Computed values

crystal  symmetry  system  theory  volume per atom [Å³/atom]  measured
zincblende CdTe  F-43m, No. 216  -  DFT-r2SCAN  35  volume 34.01 Å³/atom (diffraction)
Pb4SSeTe2  C2/m  -  DFT-PBE  32  -
Ga4AsP3  P-43m, No. 215  -  DFT-PBEsol  21  -
KLiNb2O6  R3m  +1.6% biaxial strain in the (0001) plane  DFT-r2SCAN  16  -
PtSiCSn  P3m1, No. 156  at 9 GPa  PET-OMat-S (machine-learned potential)  16  -
HfZrW2Mo2  Imm2, No. 44  at 6 GPa  PET-OMAD-S (machine-learned potential)  17  -
FePd  R-3m, No. 166  -  MACE-MPA-0 (machine-learned potential)  14  -
Bi3InGa2N6  P3m1, No. 156  -  DFT-PBEsol  16  -